First-principles data

## L10 NiCu, (001)-plane biaxial strain: -2.4%
PET-OMat-S (machine-learned potential) results
lowest zone-center optical phonon frequency (negative if imaginary): 189.2 cm^-1

## orthorhombic PdAgSn8 in C222
PET-OMat-S (machine-learned potential) results
atomic volume: 26 A^3/atom

## tetragonal ordered GaP0.4As0.6 in I-4m2, (001)-plane biaxial strain: -2.4%
MACE-MPA-0 (machine-learned potential) results
energy difference ΔE with respect to the unstrained lattice: 9.042 meV/atom
mean in-plane normal stress in the tension-positive convention: -2.671 GPa

## GeSe (germanium selenide), atomically thin sheet
PET-OMAD-S (machine-learned potential) results
average in-plane Young's modulus of the sheet: 38.19 N/m

## monoclinic Sn2HfGeN4 in Cm, ε_[100] = +0.75%, uniaxial
PET-OMat-S (machine-learned potential) results
atomic volume: 16 A^3/atom

## trigonal InGa3TeSe3 in P3m1, (0001)-plane biaxial strain: +0.75%
r2SCAN+rVV10 results
atomic volume: 27 A^3/atom

## rhombohedral Cd3SSe2 in R3, (0001)-plane biaxial strain: +3%
Stillinger-Weber (force field) results
energy difference ΔE with respect to the unstrained lattice: 17.41 meV/atom
mean in-plane normal stress in the tension-positive convention: 3.338 GPa

## orthorhombic PbAl2S4 in Cccm
r2SCAN results
electron effective mass m*: 0.57 m₀

## orthorhombic HgInGaTe4 in Aem2
PET-OMat-S (machine-learned potential) results
formation enthalpy: -0.3 eV atom⁻¹

## tetragonal Mg2Co3Cu3C2 in P-4m2, at 5 GPa
SCAN results
density of states within about 0.2 eV of the Fermi energy: 0.518 states/eV per atom

## TiSnSSe3, atomically thin sheet, uniaxial strain of +3% parallel to the shortest primitive vector, no Poisson relaxation
r2SCAN results
average nearest-neighbor distance: 2.548 Å
thickness t measured between outermost atomic centres: 3.070 Å
shortest S nearest-neighbour distance: 2.388 Å
d_max from S to its first coordination shell: 2.625 Å

## hexagonal NaNbS2 in P6_3/mmc
r2SCAN results
atomic volume: 18 A^3/atom
observed: volume = 17.81 Å³/atom (diffraction)

## monoclinic Zn2Ge2AsP3 in C2, at 3 GPa
r2SCAN results
atomic volume: 20 A^3/atom

## tetragonal MnCoV4O8 in I-4
PBE+U results
formation enthalpy: -2.3 eV atom⁻¹

## trigonal K2Ge2CS in P3m1
SevenNet-l3i5 (machine-learned potential) results
remark: without LO-TO splitting
highest-frequency Γ mode without LO–TO splitting: 528 cm^-1

## rhombohedral GeSb2S4 in R3m, +1.5% biaxial (0001) strain at constant perpendicular cell length
rev-vdW-DF2 results
average nearest-neighbor distance: 2.677 Å
shortest Sb nearest-neighbour distance: 2.679 Å
d_max from Sb to its first coordination shell: 2.931 Å

## cubic perovskite strontium stannate
PBEsol results
mean electronic dielectric constant ε∞: 4.522
zero-frequency electronic refractive index (directional average): 2.126
birefringence Δn (ne − no): 0.000

## monoclinic LaScBr4Cl2 in Pm
r2SCAN results
remark: doubtful
reciprocal of the direction-averaged inverse hole effective mass: 2.200 m₀

## hexagonal In2GaAlS6 in P-6m2, at 1.5 GPa
LAK results
electron effective mass m*: 0.22 m₀

## hexagonal CuF (copper(I) fluoride) in P6_3mc
SevenNet-l3i5 (machine-learned potential) results
E − E(I4/mmm): -37.85 meV/atom

## hexagonal Ni3Si2 in P-6m2
AM05 results
formation enthalpy: -0.5 eV atom⁻¹
observed: Ni3Si2 (Cmc21): formation enthalpy = -228 kJ/mol, or -0.472 eV/atom (thermochemical value of Oelsen and Samson-Himmelstjerna)

## trigonal Cd2Zn2S3Se in P3m1
PBEsol results
θD from elastic constants: 247.0 K

## 1T-TiSSe in P3m1
LDA results
density of states within about 0.2 eV of the Fermi energy: 0.245 states/eV per atom
average Fermi velocity: 3.546 10⁵ m/s

## trigonal ordered In0.5Ga0.5Sb in P3m1
MACE-MPA-0+D3(BJ) (machine-learned potential) results
bulk modulus B: 48 GPa

## Bi3SbTe6, atomically thin sheet, in-plane strain: +3%, biaxial
PBE+D3(BJ) results
remark: doubtful
ionisation energy: 4.6 eV

## orthorhombic TiSiO4 (titanium orthosilicate) in Cmmm, (001)-plane biaxial strain: -0.8%
rigid-ion Morse (force field) results
atomic volume: 9 A^3/atom

## WNbCo6 in P4/mmm
LDA results
density of states within about 0.2 eV of the Fermi energy: 0.982 states/eV per atom

## Co4NiSi10 in R-3m, +3% shear strain between [1-100] and [0001]
r2SCAN results
average nearest-neighbor distance: 2.285 Å
shortest Ni nearest-neighbour distance: 2.309 Å
d_max from Ni to its first coordination shell: 2.360 Å

## orthorhombic Ta2O5 (tantalum pentoxide) in Cmmm
PBEsol results
reciprocal of the direction-averaged inverse hole effective mass: 2.162 m₀

## α-tungsten monoboride
MACE-MPA-0 (machine-learned potential) results
atomic volume: 10 A^3/atom
observed: volume = 10.27 Å³/atom (diffraction)

## orthorhombic La2Al3Pb in Pmm2
PBEsol results
bulk modulus B: 64 GPa

## monoclinic PtIrNi2Si4 in Pm
PBEsol results
density: 9.722 g/cm3
average nearest-neighbor distance: 2.320 Å
lattice parameter a: 5.337 Å
unit-cell parameter b: 3.380 Å
lattice constant c: 5.843 Å
conventional-cell β: 90.22 degrees